Simulation summary

Calculations on trigonal Sn₂Pb₂SeTe₃ [No. 156] with rev-vdW-DF2 yield a mean atomic volume of 40 Å³ per atom.

Calculations on monoclinic C₆H₄Br₂S [No. 14] (at 1.5 GPa) with r2SCAN+D3(BJ) yield a mean atomic volume of 13 Å³ per atom. As measured, C6H4Br2S (P21/c) at ambient pressure has a volume of 14.62 Å³/atom (173 K, diffraction).